Computed values

Pt (Im-3m) by PBE+SOC -> density of states within about 0.2 eV of the Fermi energy 0.979 states/eV per atom
LaTi2BiO6 (R32, no. 155), +1.6% biaxial strain in the (0001) plane, other dimensions held by PBEsol -> density of states within about 0.2 eV of the Fermi energy 0.396 states/eV per atom, elastic strain energy 7.671 meV per atom, avg. in-plane stress (+ = tension) 6.697 GPa
B2 AuZn by r²SCAN -> density of states within about 0.2 eV of the Fermi energy 0.226 states/eV per atom, Voigt–Reuss–Hill shear modulus 24.33 GPa, Young's modulus E in the Hill approximation 68.88 GPa, C11 145.4 GPa, C12 131.2 GPa, C44 51.79 GPa [measured: C11 147.4 GPa (single crystal, experiment), C12 133.9 GPa (single crystal, experiment), C44 54.52 GPa (single crystal, ultrasonic pulse echo)]
RuAl (R-3m, no. 166) by LDA -> density of states within about 0.2 eV of the Fermi energy 0.695 states/eV per atom, mean magnitude of the group velocity on the Fermi surface 4.425 10⁵ m/s